Calculated properties

compound; symmetry; case; method; remark; result; experiment
PuGe2; P6/mmm, No. 191; -; WC+SOC; not the ground state; net spin moment 1.69 μB/atom; -
Mn2Rh3Ge; P-3m1, No. 164; at 6 GPa; DFT (LDA); -; calculated band gap E_g 0.00 eV; -
r-BN; R3m; +1.5% shear strain between [1-100] and [11-20]; GFN1-xTB (tight binding); -; calculated band gap E_g 4.02 eV; unstrained BN (3-layer polytype, R3m): optical gap 5.95 eV (8 K, micro-photoluminescence)
Co2PtNi8; C2/m, No. 12; -; DFT-r2SCAN; -; net spin moment 0.89 μB/atom; -
Fe7Co2Al3; Immm, No. 71; Immm site ordering, fraction of unlike pairs = 33%; DFT-r2SCAN; -; net spin moment 1.58 μB/atom; -
HfTi4C5; R-3m; +3% uniaxial strain along [11-20]; DFT-r2SCAN; -; "N(E) within ~0.2 eV of E_F 0.136 states/eV per atom; E_strained − E_unstrained 13.02 meV/atom; stress along the uniaxial loading direction (positive for tension) 12.82 GPa"; -
K2HfHF5; Amm2, No. 38; at 8 GPa; DFT-PBEsol; -; mean atomic volume 11.9 Å³ per atom; -
HfZrTi2Se8; -; nanosheet, ε_yy = +1%, other strain components zero, y in-plane and ⊥ shortest lattice vector; DFT-r2SCAN; -; ionization potential (IP) 5.69 eV; -
MgSnSi2O7; C2; -; sX-LDA; -; "calculated minimum direct band gap 5.270 eV; median energy of optical excitations 13.40 eV"; -
Ba4Au2AsP; P2/m, No. 10; -; DFT-r2SCAN; -; mean atomic volume 37.3 Å³ per atom; -
Zr2FeSi2; C2/m, No. 12; -1.5% strain along [001], no Poisson relaxation; DFT (LDA); -; N(E) within ~0.2 eV of E_F 0.550 states/eV per atom; -
L12 PtNi3; Pm-3m; +2.4% shear strain between [110] and [001]; DFT-r2SCAN; doubtful: the cells may be in different spin or electronic states, so their differences needn't come from the stated change; "N(E) within ~0.2 eV of E_F 1.183 states/eV per atom; Fermi-surface average of v_F 2.982 10⁵ m/s; spin polarization around the Fermi energy -73.88 %; E_strained − E_unstrained 1.805 meV/atom; σ_shear 2.755 GPa"; -